Calculated properties

1. Na2SrSnCl6 (R3, #146): r2SCAN atomic volume 28.2 Å³ per atom
2. calcium tin oxide (C2/m, #12): r2SCAN atomic volume 13.8 Å³ per atom; vs expt.: CaSnO3 (Pm-3m): volume = 10.97 Å³/atom (diffraction)
3. AlB2N3 (I-4m2, #119), (110) plane strained biaxially by +2.25%: SevenNet-0 (machine-learned potential) atomic volume 7.5 Å³ per atom
4. Pt2Ag (P-3m1, #164): LDA atomic volume 15.1 Å³ per atom
5. Ba4Pd2CuAuP4 (Imm2, #44): SOGGA atomic volume 23.2 Å³ per atom
6. TiNb2Ru (F-43m, #216), 9 GPa: HSE06 atomic volume 15.3 Å³ per atom
7. CoPtF6 (R-3, #148), (10-10) plane strained biaxially by +1.6%: PBEsol atomic volume 12.6 Å³ per atom; vs expt.: unstrained CoPtF6 (R-3): volume = 12.46 Å³/atom (diffraction)
8. FeBi2 (I4/mcm, #140): HISS (remark: doubtful) atomic volume 24.6 Å³ per atom
9. MgCd3Zn2Se6 (P3m1, #156), (11-20) plane strained biaxially by +2.4%: HSE06 atomic volume 27.3 Å³ per atom
10. Cs2KRbAu2P2 (Pm): r2SCAN atomic volume 32.6 Å³ per atom
11. Au2ZnAsS4 (I-42m, #121): HSE06 atomic volume 22.0 Å³ per atom
12. chalcopyrite AgInS2 (I-42d): CHGNet 0.3.0 (machine-learned potential) atomic volume 25.3 Å³ per atom; vs expt.: volume = 24.16 Å³/atom (diffraction)
13. BaZrN2 (I-42d, #122): PET-MAD-S 1.6 (machine-learned potential) atomic volume 19.3 Å³ per atom
14. AgPbCl3 (Pm, #6): HSE06 atomic volume 33.8 Å³ per atom
15. MgSc2Sn (P4/mmm, #123): PET-OMAD-S (machine-learned potential) atomic volume 21.5 Å³ per atom
16. CaIr2BP (I4mm): MS-B86bl atomic volume 15.7 Å³ per atom
17. ordered HgSe0.5Te0.5 (Pmc21, #26): r2SCAN atomic volume 32.5 Å³ per atom
18. LaAuGa6 (P4/mmm, #123), 20 GPa: PET-OMAD-S (machine-learned potential) atomic volume 16.2 Å³ per atom
19. cupric sulfide (P63mc, #186): LDA atomic volume 16.6 Å³ per atom; vs expt.: CuS (P63/mmc): volume = 17.01 Å³/atom (diffraction)
20. La2PtCuP2 (P-6m2): optB86b-vdW atomic volume 20.6 Å³ per atom
21. TaWV4 (Cmmm, #65): r2SCAN atomic volume 14.5 Å³ per atom
22. In3Ga3Sb2P4 (Cm): PET-MAD-S 1.6 (machine-learned potential) atomic volume 25.5 Å³ per atom
23. titania (C2/m, #12): rigid-ion Morse (force field) atomic volume 11.9 Å³ per atom; vs expt.: TiO2 (P42/mnm): volume = 10.39 Å³/atom (300 K, diffraction)
24. Ca2MgPd2 (Immm, #71), (001) plane strained biaxially by +2.4%: mBEEF atomic volume 23.8 Å³ per atom
25. Sr5AsP7 (Cm, #8): PET-OMat-S (machine-learned potential) atomic volume 26.5 Å³ per atom
26. ordered Mg0.5Zn0.5S (R3m, #160), (0001) plane strained biaxially by -3%: PBEsol atomic volume 20.0 Å³ per atom
27. Be3CdZn2Te6 (P3m1): OFR2 atomic volume 26.0 Å³ per atom
28. SrPb5Si2Cl4 (C2/m, #12): PBEsol (remark: doubtful: it relaxed to a cell whose proportions differ from the given one's by over 8%) atomic volume 29.5 Å³ per atom
29. AgZn2AlS2O2 (Fmm2, #42): r2SCAN+D4 atomic volume 15.7 Å³ per atom
30. SrRuSn3 (I4mm, #107): PET-OMat-S (machine-learned potential) atomic volume 26.7 Å³ per atom
31. Cs3RbAu2P2 (Pm, #6): HSE06 atomic volume 34.9 Å³ per atom
32. Zr2TaC2 (C2/c, #15): OFR2 atomic volume 14.6 Å³ per atom